DFT results

1. YNbCo₄Sn₂ (space group I4₁/amd, #141): r²SCAN density ρ 8.75 g/cm3, formation energy ΔE_cp relative to the most competing phases 88 meV atom⁻¹, cohesive energy 4.74 eV/atom, density of states at the Fermi energy 0.14 per eV per atom
2. Ti₅ReMn₂ (space group I4/mmm, #139): r²SCAN net magnetization 0.11 μB/atom
3. (110)-oriented CuBe surface (space group Pm3̄m, #221): GGA-PBE surface formation energy 1.76 J/m²
4. Ca₂CuO₂F₂ (space group I4/mmm, #139): r²SCAN largest atomic magnetic moment 0.48 μB, saturation magnetization 0.00 T, ferromagnetic stabilization energy relative to the lowest competing magnetic order -42 meV per magnetic atom
5. LuZrSb (space group I4/mmm, #139): r²SCAN theoretical band gap E_g 0.00 eV
6. Be₂TcN₃ (space group Cm, #8): r²SCAN E_f -0.59 eV/atom
7. ScMgCuP₂ (space group P3m1, #156): r²SCAN net magnetization 0.00 μB/atom
8. Na₂NiTiO₄ (space group Pmma, #51): r2SCAN+U density ρ 4.28 g/cm3, formation energy ΔE_cp relative to the most competing phases 15 meV atom⁻¹ [expt.: Na2NiTiO4 (NaFeO2 type, R-3m): density 4.29 g/cm³ (X-ray density)]
9. PtHf₂MoO₆ (space group Cmmm, #65): r²SCAN E_f -2.30 eV/atom
10. PdZnAs (space group P6̄2m, #189): r²SCAN volume per atom 16.2 Å3/atom
11. LiBaSi₂BO₇ (space group C2, #5): r²SCAN density ρ 3.92 g/cm3, formation energy ΔE_cp relative to the most competing phases 10 meV atom⁻¹, cohesive energy 6.23 eV/atom
12. IrSCl₃ (space group P2₁, #4): r2SCAN+rVV10 E_f -0.65 eV/atom
13. KTcO(AsO4) (space group C2/c): HSE E_f -1.55 eV/atom
14. Y₃Tc₅NiSi₆ (space group F222, #22): PBEsol, quasi-harmonic to first order mean linear thermal expansivity at 300 K calculated with the PBEsol functional 6.7 10⁻⁶/K, average linear thermal expansion coefficient from 300 to 1000 K calculated with PBEsol 7.4 10⁻⁶/K, thermodynamic Gruneisen parameter γ_th from PBEsol at T = 300 K 1.33, coefficient of linear thermal expansion parallel to the a axis at 300 K calculated with PBEsol 12.2 10⁻⁶/K, b-axis coefficient of thermal expansion α_b at 300 K calculated with PBEsol -8.5 10⁻⁶/K, α_c (300 K, PBEsol) 16.4 10⁻⁶/K
15. Ba₂Fe₆O₁₁ (space group R3, #146): PBE+U net magnetization 0.00 μB/atom
16. HfMnP (space group P6̄2m, #189): r²SCAN theoretical band gap E_g 0.00 eV
17. La6NiCdSn (space group Immm): r²SCAN volume per atom 31.5 Å3/atom
18. Gd₃CBr₃ (space group I4₁32, #214): r2SCAN+rVV10 density ρ 7.15 g/cm3, formation energy ΔE_cp relative to the most competing phases 7 meV atom⁻¹, cohesive energy 5.09 eV/atom, density of states at the Fermi energy 0.31 per eV per atom
19. Fe₃Co₃As₂S (space group P6̄2m, #189): GGA-PBE largest atomic magnetic moment 1.88 μB, saturation magnetization 0.65 T, absolute spin polarisation at the Fermi level 55 %, ferromagnetic stabilization energy relative to the lowest competing magnetic order 13 meV per magnetic atom
20. scheelite-type calcium molybdate: HSE theoretical band gap E_g 4.88 eV [expt.: band gap 4.5 eV (tetragonal scheelite, single crystal, optical absorption)]
21. SrCaCu (space group R3̄m, #166): r²SCAN volume per atom 36.0 Å3/atom
22. Ni₆Be₃Si (space group P4/mmm, #123): r²SCAN E_f -0.44 eV/atom
23. Rb₂CuF₄ (space group P2₁/c, #14): r2SCAN+rVV10 largest atomic magnetic moment 0.75 μB, saturation magnetization 0.09 T, ferromagnetic stabilization energy relative to the lowest competing magnetic order 0.0 meV per magnetic atom
24. Na₃GaGeO₅ (space group Pna2₁, #33): r2SCANh theoretical band gap E_g 4.23 eV
25. Cs₃Bi₂F₉ (space group R3̄m, #166): r2SCAN+rVV10 E_f -2.65 eV/atom
26. Mn₂Ga₂Se₅ (space group P3̄m1, #164): r2SCAN+rVV10 E_f -0.79 eV/atom
27. IrSbTe (space group P2₁3, #198): r²SCAN density ρ 10.94 g/cm3, formation energy ΔE_cp relative to the most competing phases -91 meV atom⁻¹, cohesive energy 4.46 eV/atom [expt.: density 11.2 g/cm³ (pyrite type, 298 K, ordered, X-ray density)]
28. NaLiGeO3 (space group C2): GGA-PBE net magnetization 0.00 μB/atom
29. BaMoO₃Cl₂ (space group P1, #1): r2SCAN+rVV10 net magnetization 0.00 μB/atom
30. LiNiAsO₄ (space group Imma, #74): r²SCAN density ρ 5.06 g/cm3, cohesive energy 4.53 eV/atom
31. Na₃CuC₄ (space group R3m, #160): r²SCAN density ρ 1.89 g/cm3, formation energy ΔE_cp relative to the most competing phases 266 meV atom⁻¹, cohesive energy 4.43 eV/atom
32. Cu₂VO₄ (space group I4₁/amd, #141): r²SCAN density ρ 5.14 g/cm3, formation energy ΔE_cp relative to the most competing phases -7 meV atom⁻¹, cohesive energy 5.00 eV/atom, density of states at the Fermi energy 0.33 per eV per atom